| crystal | space group | case | method | result | measured |
|---|---|---|---|---|---|
| Ni₂AuGa | P4/mmm, tetragonal | - | PET-OMat-S (machine-learned potential) | lowest optical-branch frequency at the BZ center (negative for an imaginary mode) 96.58 cm⁻¹ | - |
| Ti4N | Cmmm | - | HSE06 | lowest optical-branch frequency at the BZ center (negative for an imaginary mode) 94.14 cm⁻¹ | - |
| MgInAlTe₄ | I-4, tetragonal | +1% [100] uniaxial strain | PBEsol | lowest optical-branch frequency at the BZ center (negative for an imaginary mode) 51.41 cm⁻¹; mean high-frequency relative permittivity 8.514; polarization-averaged long-wavelength refractive index 2.918 | - |
| ZrVS3Se | P3m1 | on the lattice of ZrSnS3Se | r2SCAN+rVV10 | lowest optical-branch frequency at the BZ center (negative for an imaginary mode) -158.3 cm⁻¹ | - |
| SnGeN2 | P63/mmc | - | r2SCAN | lowest optical-branch frequency at the BZ center (negative for an imaginary mode) -72.02 cm⁻¹ | - |
| In₂AlNAs₂ | I-4m2, tetragonal | - | HSE06 | lowest optical-branch frequency at the BZ center (negative for an imaginary mode) 70.72 cm⁻¹ | - |
| Hf₂NbSe₂Te₄ | P3m1, trigonal | +1.5% [11-20] uniaxial strain | r2SCAN+D3(BJ) | lowest optical-branch frequency at the BZ center (negative for an imaginary mode) 17.99 cm⁻¹ | - |
| Sn₅Si₂C | P3m1, trigonal | under 4 GPa pressure | PBEsol | lowest optical-branch frequency at the BZ center (negative for an imaginary mode) 24.17 cm⁻¹ | - |
| L12 Fe₃Ga | - | - | HSE06 | lowest optical-branch frequency at the BZ center (negative for an imaginary mode) 193.4 cm⁻¹ | - |
| TiTaNb | P3m1, trigonal | - | PBEsol | lowest optical-branch frequency at the BZ center (negative for an imaginary mode) 124.7 cm⁻¹; phonon contribution to the basal-plane electrical resistivity at 300 K 62.26 uOhm cm; 300 K lattice-scattering resistivity along c 35.15 uOhm cm; electron-phonon coupling parameter 1.270; mean free path of electrons at 300 K 1.665 nm | TiTaNb (alloy, Im-3m): electron–phonon coupling constant 0.91 (by McMillan's formula, from measured Tc and Debye temperature) |
| IrPdCuGa | F-43m, cubic | under 5 GPa pressure | HSE12s | lowest optical-branch frequency at the BZ center (negative for an imaginary mode) 163.1 cm⁻¹ | - |
| rock-salt hafnium nitride | - | +3.6% [001]/[110] shear strain | PBEsol | lowest optical-branch frequency at the BZ center (negative for an imaginary mode) 509.1 cm⁻¹ | - |
| 1T-hafnium disulfide | - | under 4 GPa pressure | r2SCAN+D3(BJ) | lowest optical-branch frequency at the BZ center (negative for an imaginary mode) 170.8 cm⁻¹ | - |
| HfTiTe₄ | P2/m, monoclinic | under 1.5 GPa pressure | optB88-vdW | lowest optical-branch frequency at the BZ center (negative for an imaginary mode) 79.06 cm⁻¹ | - |
| CaPt₃Si | I4mm, tetragonal | - | PBEsol | lowest optical-branch frequency at the BZ center (negative for an imaginary mode) 99.76 cm⁻¹; phonon contribution to the basal-plane electrical resistivity at 300 K 18.72 uOhm cm; 300 K lattice-scattering resistivity along c 15.97 uOhm cm; electron-phonon coupling parameter 0.162; mean free path of electrons at 300 K 17.93 nm | - |
| SiSn | Amm2 | - | PET-OMat-S (machine-learned potential) | lowest optical-branch frequency at the BZ center (negative for an imaginary mode) 26.48 cm⁻¹ | - |
| Hf₂Zr₂O | P-3m1, trigonal | - | r2SCAN | lowest optical-branch frequency at the BZ center (negative for an imaginary mode) 49.24 cm⁻¹ | - |
| KSeO₂Cl | P2₁/m, monoclinic | - | HSE06 | lowest optical-branch frequency at the BZ center (negative for an imaginary mode) 29.76 cm⁻¹ | - |
| HgCd₃S₂Te₂ | P3m1, trigonal | - | r2SCAN | lowest optical-branch frequency at the BZ center (negative for an imaginary mode) 18.54 cm⁻¹ | - |
| MoV₂B₆ | P6/mmm, hexagonal | - | PBEsol | lowest optical-branch frequency at the BZ center (negative for an imaginary mode) 148.4 cm⁻¹; phonon contribution to the basal-plane electrical resistivity at 300 K 23.48 uOhm cm; 300 K lattice-scattering resistivity along c 15.62 uOhm cm; electron-phonon coupling parameter 0.642; mean free path of electrons at 300 K 4.701 nm | - |
| Cd₅HgSTe₅ | P3m1, trigonal | - | r2SCAN | lowest optical-branch frequency at the BZ center (negative for an imaginary mode) 16.73 cm⁻¹ | - |
| NbIr₃Si₄ | R3, rhombohedral | - | PBEsol | lowest optical-branch frequency at the BZ center (negative for an imaginary mode) 72.19 cm⁻¹ | - |
| ScAs₃Se₆ | R3m, rhombohedral | fixed ScSb₃Se₆ cell | PET-OMat-S+D3(BJ) (machine-learned potential) | lowest optical-branch frequency at the BZ center (negative for an imaginary mode) -49.21 cm⁻¹ | - |
| Zn₈SeTe₇ | P3m1, trigonal | -1% equibiaxial strain in (10-10) | Stillinger-Weber (force field) | lowest optical-branch frequency at the BZ center (negative for an imaginary mode) 21.74 cm⁻¹ | - |